According to the study of a defect (r2SCAN, against HSE06's band edges), Mg in an interstitial position (Mg_i) in ZnSnAsP [I2_12_12_1] has a defect formation energy E_f (EF at midgap, most favorable chemical potentials) of 1.80 eV and a formation energy of the interstitial with the Fermi level at midgap, referenced to the pure element of 0.71 eV.
According to r2SCAN, Ba3Tc2O8 [R-3m] has an enthalpy of formation of -2.38 eV/atom.
At the r2SCAN+rVV10 level, PbB2Se4 [P2_1/c] (remark: no self-trapped carrier was found) shows a hole self-trapping energy of 0.00 eV.
At the r2SCAN level, a (10-11)-oriented TiMn2 Laves phase surface shows a surface energy σ of 2.44 J/m^2.
According to r2SCAN+rVV10, SnAs3 [R-3m] has an enthalpy of formation of -0.06 eV/atom.
At the the study of doping limits (r2SCAN, against HSE06's band edges) level, LaBiO4 [C2/c] shows an n-type doping limit below the CBM of -0.17 eV.
According to r2SCAN, a (101)-oriented Y3Zr2N4 surface [C2/m] has a surface energy σ of 1.43 J/m^2.
At the r2SCAN+rVV10 level, LiGaSe2 [Pna2_1] shows an electron effective mass of 0.31 m0.
According to LDA, MgSi [P21/m] has a net spin moment of 0.00 Bohr magnetons per atom.
According to r2SCAN+rVV10, against HSE06's band edges, Ni in an interstitial position (Ni_i) in SiTeS [P2_1/c] has a donor level below the CBM of 2.18 eV and a depth of the defect's deepest level from the nearer band edge of 0.49 eV.
Experiment gives CoCrO4 (Cmcm) a volume of 11.92 Å³/atom (diffraction). According to HSE06, CoCrO4 [Cmcm] has a mean atomic volume of 12.1 Å³ per atom.
At the HSE06 level, Ba7MnRu16O48 [P31m] shows a calculated band gap of 1.84 eV.
At the evGW0 level, Hf7ZrO16 [P-1] shows a calculated band gap of 6.29 eV.
At the r2SCAN+rVV10 level, a (123)-oriented K2Zn3S4 surface [Ibam] shows a surface energy σ of 0.47 J/m^2.
According to r2SCAN, against HSE06's band edges, Si vacancy in Be2GeSiN4 [I-4] has a donor level below the CBM of 2.52 eV, an acceptor transition level relative to the valence band maximum of 2.40 eV and a depth of the defect's deepest level from the nearer band edge of 2.32 eV.
According to r2SCAN, Ga4SnO8 [C2/m] has a K0 of 165 GPa.
According to r2SCANh, Sn7VO16 [R-3] (remark: the magnetic order is undecided) has a maximum local magnetic moment of 0.85 Bohr magnetons, a saturation magnetization of 0.05 T and an E(lowest non-FM order) − E(FM) of 0.0 meV per magnetic atom.
At the r2SCAN+rVV10 level, V3SiN [Cmcm] shows a calculated band gap of 0.00 eV.
At the r2SCAN level, β1-Cu3Al [Fm-3m] shows a mean atomic volume of 12.1 Å³ per atom.
According to r2SCAN+rVV10, CuAlGeTe4 [I-4] has an enthalpy of formation of -0.25 eV/atom.
According to r2SCAN, Y2Zr2N3 [C2/m] has a mean atomic volume of 15.5 Å³ per atom.
At the r2SCAN level, a neutral S vacancy in AgAsS2 [R-3] shows a M_tot(with vacancy) − M_tot(pristine) of 0.00 Bohr magnetons.
According to r2SCAN, the (10-11) surface of Sr2Pt3In4 [P-62m] has a surface energy σ of 0.89 J/m^2.
According to r2SCAN, SrMg6Ga2 [P4/mmm] has a net spin moment of 0.00 Bohr magnetons per atom.